Calculated properties

* Hf2SnGeO8 (Cmm2): PET-OMat-S (machine-learned potential) GH 96.92 GPa, Hill-averaged Young's modulus 249.8 GPa, Hill-averaged Poisson ratio 0.288, vL (polycrystal) 6.448 km/s, aggregate shear-wave velocity VS 3.516 km/s, elastic Debye temperature θD 510.8 K
* ordered In2.5Ga0.5S4 (I-4), pressure: 4 GPa: DFT (LDA) average volume per atom 19.5 Å³/atom
* BiTeF (P63mc), +2% (0001) biaxial strain: SOGGA calculated direct gap Eg,dir 1.355 eV
* VNbN2 (Pmm2), on the lattice of TaNbN2: r²SCAN+SOC calculated band-gap energy 0.00 eV
* PtRuTiHfSb2 (Cc): DFT-HSE06 average distance d_avg from Ti to the 10 nearest atoms 2.927 Å, average distance d_avg from Hf to the 10 nearest atoms 2.950 Å
* PbAuNi2 (Fm-3m): DFT-PBEsol B0 151 GPa
* RuGa2 (Fddd): DFT-r2SCAN wavenumber of the lowest-lying optical phonon at the Brillouin zone centre (negative if imaginary) 78.71 1/cm, directionally averaged lattice thermal conductivity κL at 300 K 7.806 W m-1 K-1, mean κ_lat of the monoisotopic crystal at T = 300 K 8.040 W m-1 K-1 [measured: thermal conductivity = 7 W/(m K) (polycrystal, 95% dense, 295 K, laser flash)]
* AuLaMgP2 (P3m1): DFT (LDA) wavenumber of the lowest-lying optical phonon at the Brillouin zone centre (negative if imaginary) 75.04 1/cm
* Ga3ZnLa (I-4m2): MACE-MPA-0 (machine-learned potential) average volume per atom 20.2 Å³/atom
* magnesium nitride (P63/mmc), +2% (0001) biaxial strain: revPBE0 calculated direct gap Eg,dir 3.102 eV [measured: unstrained Mg3N2 (Ia-3): band gap = 2.8 eV]
* MgAgAs-type PtTiGe, uniaxially strained by +1% along [001]: WC (remark: without LO-TO splitting) ω_max(Γ) 241 1/cm
* La2Ba2AsP (Imma): PET-OMAD-S (machine-learned potential) (remark: without LO-TO splitting) ω_max(Γ) 195 1/cm
* AgNCO (P21/m), under biaxial strain of +2% in the (001) plane, other dimensions fixed: r²SCAN+D3(BJ) mean NN distance 1.422 Å, shortest N–X distance (X in the first shell) 1.200 Å, longest N bond length in the first coordination shell 1.200 Å
* InCuSiSe4 (I-4): DFT (LDA) average volume per atom 23.5 Å³/atom
* CoPd3Si8 (Cmmm): r²SCAN+SOC average volume per atom 14.9 Å³/atom
* PbMg2Se2S (C2/m): DFT-r2SCAN average volume per atom 22.4 Å³/atom
* calcium pyrovanadate (P-1), +1% (001) biaxial strain: DFT-PBEsol static dielectric constant ε0 15.8
* TlLuS2 (R-3m): DFT-PBEsol ρ 7.660 g/cm3, mean NN distance 2.795 Å, lattice parameter along the a axis 3.875 Å, c-axis length 22.18 Å, ⟨dNN⟩ (S site, 3-fold coordination) 2.674 Å [measured: a = 3.98, c = 22.59 Å (alpha-NaFeO2 type)]
* Ti2Al3 (Fdd2): SOGGA density of states N(E) averaged over approximately EF ± 0.2 eV 0.591 states/eV per atom
* InIrS (Pmn21): SOGGA average volume per atom 17.8 Å³/atom
* Ag2ZnSiS4 (I-4), +0.8% uniaxial strain along [110]: PET-OMat-S (machine-learned potential) strain energy Es 0.243 meV/atom, σ (uniaxial, tension positive) 0.477 GPa
* ordered Ga0.5In0.5N (Pmn21): DFT (LDA) (remark: doubtful: it includes the strain energy of another functional's geometry) enthalpy of formation -0.61 eV per atom
* RbNaPtF6 (P312): DFT-PBEsol B0 22 GPa
* Al4PAsSb2 (Pmm2): PBEsol+D4+SOC enthalpy of formation -0.22 eV per atom
* Sn4Ni3 (C2/m), pressure: 15 GPa: DFT-PBEsol (remark: without LO-TO splitting) ω_max(Γ) 298 1/cm
* Sn3Se4 (C2/m): DFT-r2SCAN average volume per atom 28.0 Å³/atom
* ordered TiGa0.2Al0.8 (P4/mmm): DFT (LDA) enthalpy of formation -0.45 eV per atom
* ScBiS2 (C2/c), -0.8% uniaxial strain along [010]: MACE-MPA-0 (machine-learned potential) average volume per atom 25.1 Å³/atom
* ZnTe (P3m1): r²SCAN+SOC average volume per atom 28.6 Å³/atom [measured: ZnTe (F-43m): volume = 28.22 Å³/atom (diffraction)]
* stannite SnCdCu2Te4, +1.6% [001] uniaxial strain, lateral dimensions fixed: DFT-PBEsol wavenumber of the lowest-lying optical phonon at the Brillouin zone centre (negative if imaginary) 43.90 1/cm
* GaHg2CuSe3S (P1): DFT-HSE06 (remark: doubtful: it includes the strain energy of another functional's geometry) energy of mixing ΔE_mix (reference states: CuHg2GaSe4 and CuHg2GaS4, both in space group I-4) 2.385 meV/atom
* CdZn4Se2Te3 (R3m), +2% uniaxial strain along [1-100], other dimensions held: HISS+SOC calculated direct gap Eg,dir 1.149 eV, strain energy Es 2.957 meV/atom, σ (uniaxial, tension positive) 1.706 GPa